First-principles data

When Ti$_{2}$VO$_{4}$ (Fdd2) is calculated with r²SCAN+U, the density is 4.71 g/cm³ and the energy above competing phases is 49 meV/atom.
When Ta7Mo (Im-3m) is calculated with r²SCAN, the calculated band gap is 0.0 eV.
When CdInBr$_{3}$ (Pnma) is calculated with r²SCAN+rVV10, the calculated band gap is 2.3 eV.
We ran a hydrogen-like model (on r²SCAN's band mass) on Na$_{i}$ in CdZnSi$_{2}$P$_{4}$ (I-4) (remark: a hydrogen-like estimate) and found that its defect's donor level, below the conduction-band bottom is 0.04 eV and its defect's deepest level, from the nearer band edge is 0.04 eV.
We ran r²SCAN on the BaIn$_{2}$ (0 1 1) surface (Imma) and found that its adsorption energy of H by r2SCAN is -0.24 eV, its adsorption energy of O by r2SCAN is -0.93 eV and its adsorption energy of H less that of O by r2SCAN is 0.68 eV.
When AlHf$_{4}$N$_{3}$ (P6$_{3}$/mmc) is calculated with r²SCAN+rVV10, the net magnetic moment is 0.0 μB/atom.
When neutral V$_{O}$ in Na$_{3}$CdRh$_{8}$O$_{16}$ (Pm) is calculated with r²SCAN, the change of the net moment by a vacancy is -1.12 μB.
When CsK3Li12Si4O16 (I4/m) is calculated with r²SCAN, the calculated band gap is 5.8 eV.
We ran vdW-DF-cx on the 1T-Nb$_{2}$CS$_{2}$ (0001) surface and found that its work function is 5.7 eV.
We ran r²SCAN on Zr2Zn2Al (I4/mmm) and found that its mean surface energy of the equilibrium shape is 1.567 J/m², its share of the equilibrium shape on its main form of face is 31 %, its flatness of the equilibrium shape is 1.11, its elongation of the equilibrium shape is 1, its sphericity of the equilibrium shape is 0.93 and its formation energy of a 5 nm particle is -0.133 eV per atom.
We ran r²SCAN on Ag3Hf2F14 (P-1) and found that its formation energy is -2.8 eV/atom.
We ran r²SCAN on the Ba$_{3}$Al$_{2}$Ge$_{3}$ (0 1 0) surface (Cmcm) and found that its work function is 2.0 eV.
When RbNdO$_{2}$ (R-3m) is calculated with r²SCAN, the formation energy is -2.8 eV/atom.
When CaFeO2 (P4/mmm) is measured, the volume is 12.69 Å³/atom (diffraction). When CaFeO2 (P-421m) is calculated with r²SCAN+U, the volume is 13 Å³/atom.
When TiTa4N5 (I4/m) is calculated with r²SCAN, the bulk modulus is 334 GPa.
When CsSc(SeO3)2 (Pnma) is calculated with r²SCAN+rVV10, the shear modulus is 19 GPa and the Young's modulus is 49 GPa.
When the Mn$_{5}$GeB$_{2}$ (1 1 0) surface (I4/mcm) (slab: large) is calculated with r²SCAN, the adsorption energy of N by r2SCAN is -0.85 eV, the adsorption energy of O by r2SCAN is -1.26 eV and the adsorption energy of N less that of O by r2SCAN is 0.404 eV.
We ran r²SCAN on Ta11Cr4 (P42/mnm) and found that its volume is 17 Å³/atom.
We ran HSE06 on Mg2SCl2 (P-3m1) and found that its calculated least direct gap is 5.40 eV.
We ran r²SCAN on Cu$_{3}$AlS$_{4}$ (I-42m) and found that its volume is 18 Å³/atom.
When DyPdGa (Pnma) is calculated with r²SCAN, the density is 9.67 g/cm³, the energy above competing phases is -38 meV/atom and the states at Fermi level is 0.54 per eV per atom.
When Ti$_{3}$GeN$_{2}$ (P6$_{3}$/mmc) (temperature: 300) is calculated with PET-MAD, anharmonic (SCPH), static frequency at 300 K, on a structure that the potential relaxed and DFT didn't, the static frequency of the lowest optical mode at Γ at 300 K by SCPH in a learned potential is 80 cm⁻¹.
We ran r²SCAN on NaCu$_{2}$NbS$_{4}$ (Ama2) and found that its electrons' distance to the next band at their edge is 0.41 eV, its holes' least distance to the next band, among the states near their edge is 0.00 eV, its hole mass in the lightest direction is 0.86 mₑ, its hole mass in the heaviest direction is 8.14 mₑ, its distance from the holes' edge to the other spin's is 0.00 eV and its holes' distance to the next band at their edge is 0.49 eV.
We ran r²SCAN+rVV10 on CuAlTeS (I2$_{1}$2$_{1}$2$_{1}$) and found that its density-of-states mass of the electrons is 0.26 mₑ, its density-of-states mass of the holes is 1.09 mₑ, its electrons' least distance to the next band, among the states near their edge is 1.45 eV, its electron mass in the lightest direction is 0.26 mₑ, its electron mass in the heaviest direction is 0.28 mₑ and its distance from the electrons' edge to the other spin's is 0.00 eV.
When SmRh2Zn3 (P6/mmm) is calculated with r²SCAN+rVV10 (remark: 4f moments left out), the net magnetic moment is 0.0 μB/atom.
In the lab, SrCu2O2 (I41/amd) shows a band gap of 3.3 eV (tetragonal, direct), a band gap of 3.2 eV (p-type) and a density of 5.51 g/cm³ (single crystal, direct density measurement). We ran HSEsol on SrCu2O2 (I41/amd) and found that its calculated least direct gap is 3.09 eV, its calculated band gap with spin-orbit coupling is 3.04 eV, its density is 5.76 g/cm³ and its energy above competing phases is 0 meV/atom.
We ran r²SCAN on the Sn$_{4}$(C$_{2}$O$_{4}$)(PO$_{4}$)$_{2}$ (1 0 4) surface (P2$_{1}$/c) and found that its surface energy is 0.4 J/m2.
When Rb$_{2}$Te$_{5}$ (C2/m) is calculated with r²SCAN+rVV10, the bulk modulus is 18 GPa.
When the La$_{3}$Ni$_{2}$Ga$_{3}$ (1 0 0) surface (C2/m) (treated as non-magnetic) is calculated with r²SCAN, the surface energy is 0.7 J/m2.
When VNi$_{27}$Si$_{26}$ (Pm-3m) is calculated with r²SCAN, the largest atomic moment is 2.04 μB, the magnetisation is 0.00 T, the size of the spin polarisation at Fermi level is 0.00 % and the lead of parallel spins over the best other order is -81 meV per magnetic atom.
When Ca2ZnAs2 (Ibam) is calculated with r²SCAN, the density is 4.15 g/cm³, the energy above competing phases is 37 meV/atom and the cohesive energy is 3.40 eV/atom.
When AcZnGa3 (I4mm) is calculated with r²SCAN+rVV10, the density is 8.04 g/cm³, the energy above competing phases is -7 meV/atom, the cohesive energy is 3.50 eV/atom and the states at Fermi level is 0.26 per eV per atom.